First-principles data

1. Tl4MnSnF12 in R-3m, (0001) in-plane biaxial strain of +1%: GGA-PBEsol average volume per atom 17 Å3/atom
2. TiPt3Ag2 in Cmmm: GGA-PBEsol average volume per atom 15 Å3/atom
3. AgCuZnSiSe4 in I-4: HSE average volume per atom 23 Å3/atom
4. RuTi2O6 in P312, -0.75% biaxial strain in the (0001) plane: PET-OMat-S (machine-learned potential) average volume per atom 11 Å3/atom
5. zinc-blende MnN in F-43m: GGA-PBEsol average volume per atom 9 Å3/atom
6. ScAgCuAl in F-43m: PET-OMat-S (machine-learned potential) average volume per atom 17 Å3/atom
7. copper: GGA-PBEsol average volume per atom 11 Å3/atom [experimental value: volume 11.79 Å³/atom (293 K, diffraction)]
8. Cs2AuBi in Cmcm, (001) in-plane biaxial strain of +1.5%: r²SCAN average volume per atom 45 Å3/atom
9. TaMo3S8 in Imm2: rev-vdW-DF2 average volume per atom 18 Å3/atom
10. C16H8N2 in P-1, at p = 0.5 GPa: PET-MAD-S 1.6+D3(BJ) (machine-learned potential) average volume per atom 10 Å3/atom [experimental value: C16H8N2 (P-1) at ambient pressure: volume 10.40 Å³/atom (293 K, diffraction)]
11. Ni3GeS4 in Pmm2: r²SCAN average volume per atom 17 Å3/atom
12. ordered Si0.2Ge0.8 in R-3m, (11-20) in-plane biaxial strain of -2%: GGA-PBEsol average volume per atom 22 Å3/atom
13. ScSb3Se4TeS in Pm, at p = 4.5 GPa: HSE06+D3 average volume per atom 24 Å3/atom
14. Co6RhNi in Pmm2: r²SCAN average volume per atom 11 Å3/atom
15. diindium tritelluride in Cmc2_1, (001) in-plane biaxial strain of +0.5%: BEEF-vdW average volume per atom 37 Å3/atom [experimental value: unstrained In2Te3 (F-43m): volume 35.18 Å³/atom (diffraction)]
16. V3Fe2 in C2/m: MACE-MPA-0 (machine-learned potential) average volume per atom 12 Å3/atom